Simulation summary

Within PET-MAD-S 1.6 (machine-learned potential), an atomically thin sheet of Mo4Se3STe4 is found to have a formation enthalpy of -0.51 eV per atom.
AgNiIn (I4mm, tetragonal) was studied in DFT-r2SCAN, where its formation enthalpy equals 0.05 eV per atom.
Within PET-OMat-S (machine-learned potential), Ti6CN5 (C2/m, monoclinic) is found to have a formation enthalpy of -1.65 eV per atom.
Ru5Rh (C2/m, monoclinic) was studied in DFT-PBEsol, where its formation enthalpy equals 0.09 eV per atom.
Within DFT-r2SCAN, WGeSi (Fmm2, orthorhombic) (remark: doubtful: it includes the strain energy of another functional's geometry) is found to have a formation enthalpy of -0.06 eV per atom.
An atomically thin sheet of Hf2Sn2TeS3Se4 was studied in DFT (LDA) (remark: doubtful: it includes the strain energy of another functional's geometry), where its formation enthalpy equals -0.76 eV per atom.
Within DFT (LDA), Sn2Ge2SeS2Te (Pm) is found to have a formation enthalpy of -0.30 eV per atom.
Within DFT-PBE, IrPd2NiGe2 (P21/m, monoclinic) is found to have a formation enthalpy of -0.37 eV per atom.
Within DFT-PBE, IrPd (P4/mmm, tetragonal) is found to have a formation enthalpy of 0.20 eV per atom.
Within DFT-PBE, orthorhombic PtSi (Pnma, orthorhombic) is found to have a formation enthalpy of -0.64 eV per atom. Measurements on PtSi (Pnma) find a formation enthalpy of -120 kJ/mol, or -0.62 eV/atom (298.15 K).
MgLaAuAl (F-43m, cubic) was studied in DFT-PBE, where its formation enthalpy equals -0.49 eV per atom.
Within PBE+D3(BJ), an atomically thin sheet of ordered WS1.5Se0.5 (Pm, monoclinic) (1 monolayer) is found to have a formation enthalpy of -0.76 eV per atom.
NbW2CN2 (Cm) was studied in PET-OMAD-S (machine-learned potential), where its formation enthalpy equals -0.66 eV per atom.
TiMoCS (P-6m2) was studied in PET-OMat-S (machine-learned potential), where its formation enthalpy equals -0.80 eV per atom.
BiSbSeTe2 (C2/m, monoclinic) was studied in PBE+D3(BJ), where its formation enthalpy equals -0.25 eV per atom.
Within AM05, NbS2 (P42/mnm, tetragonal) (remark: doubtful: it includes the strain energy of another functional's geometry) is found to have a formation enthalpy of -0.86 eV per atom. When NbS2 (phase not stated) is measured, the formation enthalpy is -356 kJ/mol (298.15 K).